DFT results

When Zn5CdSiO8 (Immm) is calculated with MACE-MPA-0 (machine-learned potential), the bulk elastic modulus is 147 GPa. We ran OFR2 on WV2C (Cmcm) (+1% uniaxial strain along [100]) and found that its DOS within ~0.2 eV of EF is 0.474 states/eV per atom. We ran HSE06 on Mg4Ge3Se5Te2 (R3m) (-2% biaxial strain in the (0001) plane) and found that its calculated bandgap is 0.9 eV. When V2Cr4C3N3 (P3m1) is calculated with PET-OMat-S (machine-learned potential), the formation energy per atom is -0.5 eV/atom. We ran r2SCAN on ScBiO3 (P-3m1) and found that its mean atomic volume is 13 Å^3/atom. In experiments on ScBiO3 (C2), the volume is 13.73 Å³/atom (diffraction). When 8H-carborundum (+5.4% shear strain between [11-20] and [1-100]) is calculated with r2SCAN+rVV10, the median energy of optical excitations is 7.983 eV. When cubic perovskite BaFeO3 (-1.2% uniaxial strain along [111]) is calculated with SCAN, the calculated bandgap is 0.0 eV. When Ca2MgNi4Sn3 (P-4m2) is calculated with r2SCAN, the formation energy per atom is -0.4 eV/atom. When krypton (Fm-3m) is calculated with r2SCAN+rVV10, the calculated smallest valence-to-conduction band gap at the same k-point is 7.975 eV. As measured, Kr (solid, Fm-3m) has a band gap of 11.7 eV (20 K, optical absorption). We ran GLLB-SC on CdBH5 (C2/c) (-1% biaxial strain in the (001) plane) and found that its directionally averaged hole effective mass (harmonic mean) is 1.161 m_e. When Au3Sn (Fm-3m) is calculated with LDA, the calculated bandgap is 0.0 eV. When Pt2PdNi4 (C2/m) (spins ferromagnetic) is calculated with WC (remark: doubtful: it includes the strain energy of another functional's geometry), the formation energy per atom is 0.0 eV/atom. We ran r2SCAN on antifluorite dimagnesium germanide and found that its calculated bandgap is 0.4 eV. Measurements on it find a band gap of 0.55 eV (cubic). When RhInCu2 (Pmm2) (on the lattice of RhAgCu2) is calculated with r2SCAN, the avg. NN distance rNN is 2.588 Å and the mean bond length between the In site and its 12 nearest neighbours is 2.692 Å. We ran r2SCAN+D3(BJ) on C10H8BrP3O2 (P2_1/m) and found that its formation energy per atom is -0.2 eV/atom. We ran PBEsol on Cu2ZnSnSSe3 (P1) (-1.5% uniaxial strain along [001], other dimensions held) and found that its strain energy is 1.846 meV per atom and its uniaxial stress (tension positive) is -1.681 GPa. When CaMgPH (P6_3mc) is calculated with MACE-MPA-0 (machine-learned potential) (remark: without LO-TO splitting), the maximum zone-center phonon frequency (no LO-TO splitting) is 1208 cm^-1. We ran PBEsol on RuRhCo6 (Pmm2) (-1% biaxial strain in the (001) plane) (remark: doubtful) and found that its strain energy is 3.467 meV per atom. We ran optB88-vdW on RePd5 (Cmmm) and found that its DOS within ~0.2 eV of EF is 0.943 states/eV per atom. We ran PBEsol on yttrium oxytelluride (I4/mmm) (+1% biaxial strain in the (110) plane) (remark: without LO-TO splitting) and found that its maximum zone-center phonon frequency (no LO-TO splitting) is 519 cm^-1. When Ba2MnSe4 (Fmmm) (-2% uniaxial strain along [100]) is calculated with PET-OMat-S (machine-learned potential) (remark: not the ground state), the strain energy is 1.850 meV per atom and the uniaxial stress (tension positive) is -1.054 GPa. When SrLaBiZrO6 (R3) is calculated with HSE06, the calculated smallest valence-to-conduction band gap at the same k-point is 4.819 eV and the median energy of optical excitations is 9.128 eV. We ran PBEsol on C3H9Br2IS (C2/c) (at 2 GPa) and found that its lowest Γ-point phonon frequency excluding acoustic modes (imaginary reported as negative) is 17.09 cm^-1. When Ba2AgSbO6 (I4/m) (-1.2% uniaxial strain along [001]) is calculated with HSE06 (remark: doubtful: the k-points may have missed a band edge, or a crossing of bands), the calculated smallest valence-to-conduction band gap at the same k-point is 2.191 eV. We ran HSE06+D3 on ordered HfSe1.25S0.75 (Pm) (Pm order with 33% unlike pairs) and found that its calculated smallest valence-to-conduction band gap at the same k-point is 1.226 eV and its energy relative to the Pm ordering with 54% unlike pairs is -0.898 meV per atom. When CIN (R3m) (at 4 GPa) is calculated with HSE06+D3, the calculated bandgap is 5.2 eV. We ran SevenNet-0 (machine-learned potential) on ReCo3 (P6_3/mmc) (remark: without LO-TO splitting) and found that its maximum zone-center phonon frequency (no LO-TO splitting) is 270 cm^-1. We ran HSE06 on Mo4Cu3 (Fmmm) (+1.2% uniaxial strain along [001]) and found that its calculated bandgap is 0.0 eV. When Ru3Co3Ni (I4mm) (-4.5% biaxial strain in the (001) plane, other dimensions held) is calculated with PBEsol (remark: doubtful: the cells may be in different spin or electronic states, so their differences needn't come from the stated change), the total magnetic moment per atom is 0.1 μ_B/atom. We ran PBEsol on LaHg2Al (Fm-3m) and found that its theoretical density is 9.981 g/cc, its avg. NN distance rNN is 3.129 Å, its lattice constant a is 7.226 Å and its mean bond length between the Al site and its 8 nearest neighbours is 3.129 Å. We ran PBEsol on In2Li2SrP2 (R-3m) and found that its DOS within ~0.2 eV of EF is 0.161 states/eV per atom. We ran PBEsol+SOC on L12 AlCo3 and found that its total magnetic moment per atom is 0.9 μ_B/atom.